Simulation summary

Calculations on Pt3S4 (C2/m) with SCAN+rVV10 yield a formation enthalpy of -0.30 eV atom⁻¹.

Calculations on V2GaS4 (Fd-3m) with DFT (PBEsol) (remark: not the ground state) yield a formation enthalpy of -0.84 eV atom⁻¹.

Calculations on Nb2WReS8 (Pmm2) with rVV10 yield a formation enthalpy of -0.91 eV atom⁻¹.

With hybrid DFT (HSE06), we obtain for ZnFe2O4 (Imma) a formation enthalpy of -1.67 eV atom⁻¹. As measured, ZnFe2O4 (Fd-3m) has a formation enthalpy of -1172 kJ/mol (298 K, Barin's thermochemical tables).

With hybrid DFT (HSE06), we obtain for MgZnHg4Te6 (Cm) a formation enthalpy of -0.45 eV atom⁻¹.

Calculations on CaCdSn (P6_3/mmc) with hybrid DFT (HSE06) yield a formation enthalpy of -0.49 eV atom⁻¹.

Calculations on murdochite-type Mg6MnO8 with DFT-LDA (remark: doubtful: it includes the strain energy of another functional's geometry) yield a formation enthalpy of -2.92 eV atom⁻¹.

With DFT (PBEsol), we obtain for W5AlN6 (P3m1) (remark: doubtful: two programs disagree under PBEsol) a formation enthalpy of -0.38 eV atom⁻¹.

Calculations on TaMo4S6Se4 (P3m1) with BEEF-vdW (remark: doubtful: it includes the strain energy of another functional's geometry) yield a formation enthalpy of -0.59 eV atom⁻¹.

With optB88-vdW, we obtain for RbHgBr3 (Pm-3m) a formation enthalpy of -1.42 eV atom⁻¹.

Calculations on CoPd2NiSi4 (Pm) with DFT (r2SCAN) yield a formation enthalpy of -0.46 eV atom⁻¹.

With WC, we obtain for YSbCu2Te4 (P2/m) (remark: doubtful: it includes the strain energy of another functional's geometry) a formation enthalpy of -0.37 eV atom⁻¹.

With DFT (r2SCAN), we obtain for Li8Ga (I4/mmm) a formation enthalpy of -0.09 eV atom⁻¹.

Calculations on NbCo4Al3 (P4/mmm) with DFT-LDA yield a formation enthalpy of -0.56 eV atom⁻¹.

With rVV10, we obtain for VSn2S4Se2 (Cm) (FM) a formation enthalpy of -0.51 eV atom⁻¹.

Calculations on Ge2PbC2 (C2/m) with DFT (PBEsol) yield a formation enthalpy of 0.66 eV atom⁻¹.

Calculations on RbMnSe2 (C2/c) with SevenNet-0 (machine-learned potential) yield a formation enthalpy of -0.78 eV atom⁻¹.

With MACE-MPA-0 (machine-learned potential), we obtain for Bi12HfO20 (I23) a formation enthalpy of -1.57 eV atom⁻¹.

Calculations on BaSrLaNbO6 (Cm) with hybrid DFT (HSE06) yield a formation enthalpy of -3.17 eV atom⁻¹.

With DFT (PBEsol), we obtain for Ti2TaW6 (C2/m) a formation enthalpy of -0.08 eV atom⁻¹.

Calculations on Cd2HgO3 (Imm2) with MACE-MPA-0 (machine-learned potential) yield a formation enthalpy of -0.86 eV atom⁻¹.

With DFT (r2SCAN), we obtain for Zr2NbB4 (Immm) a formation enthalpy of -0.82 eV atom⁻¹.

Calculations on Hf2CoN2 (I4/mmm) with MACE-MPA-0 (machine-learned potential) yield a formation enthalpy of -1.43 eV atom⁻¹.

With DFT (PBEsol), we obtain for Nb2Pt5Al (Pmmm) a formation enthalpy of -0.55 eV atom⁻¹.

With WC, we obtain for HgScAlSe2Te2 (C2) (remark: doubtful: it includes the strain energy of another functional's geometry) a formation enthalpy of -0.69 eV atom⁻¹.

Calculations on Ti7AlN2 (Fm-3m) with BEEF-vdW yield a formation enthalpy of -0.81 eV atom⁻¹.

With rMS-RPBEl, we obtain for Au3Ge (I4/mmm) a formation enthalpy of 0.03 eV atom⁻¹.

Calculations on K2LaYO4 (P2/m) with DFT-LDA (remark: doubtful: it includes the strain energy of another functional's geometry) yield a formation enthalpy of -3.00 eV atom⁻¹.

Calculations on chalcopyrite CdSnAs2 (I-42d) with DFT (PBEsol) yield a formation enthalpy of -0.09 eV atom⁻¹. When CdSnAs2 (I-42d) is measured, the formation enthalpy is -60.7 kJ/mol.

With PET-OMat-S (machine-learned potential), we obtain for Cd5ZnSe5Te (P3) a formation enthalpy of -0.60 eV atom⁻¹.

Calculations on CsPbBr3 (R-3c) with hybrid DFT (HSE06) yield a formation enthalpy of -1.46 eV atom⁻¹.

With SevenNet-l3i5 (machine-learned potential), we obtain for Hf2MoSe3Te3 (P3m1) (remark: doubtful: it includes the strain energy of another functional's geometry) a formation enthalpy of -0.79 eV atom⁻¹.